DFT results

formula	space group	functional	volume per atom [Å³/atom]	experiment
ordered MgTe0.25S0.25Se0.5	P2/m	GGA-PBEsol	20.9	-
Nb2Mo3 intermetallic	C2/m	GGA-PBEsol	16.1	-
Y2ScAlO6	R-3	GGA-PBEsol	11.2	-
Mg2Ti3SnO10 (magnesium titanium tin oxide)	Cm	DFT-LDA	11.4	-
PtNiAl2 intermetallic	Pmn2_1	SevenNet-0 (machine-learned potential)	14.0	-
In3SbS4	I-43m	PET-MAD-S 1.6 (machine-learned potential)	27.4	-
AlCu intermetallic	P-6m2	r²SCAN	13.3	AlCu (C2/m): volume 14.03 Å³/atom (diffraction)
PbSiGe2	Pmn2_1	GGA-PBE	27.0	-
Ti3Ni intermetallic	Pm-3m	GGA-PBE	15.2	-
InScAlGaO6	R3	SevenNet-0 (machine-learned potential)	10.9	-
Pt3PdSi4	Pmc21	GGA-PBEsol	14.9	-
Mg2Cd2CaZnO6	Cm	r²SCAN	14.1	-
Zn3Ge (zinc germanide)	I4/mmm	GGA-PBE	16.2	-
L10 AgAu	P4/mmm	RPBE	18.7	-
Si3Ge3N8	Pm	PET-OMat-S+D3(BJ) (machine-learned potential)	11.4	-
galena (PbS)	Fm-3m	PW91	27.0	volume 26.06 Å³/atom (250 K, diffraction)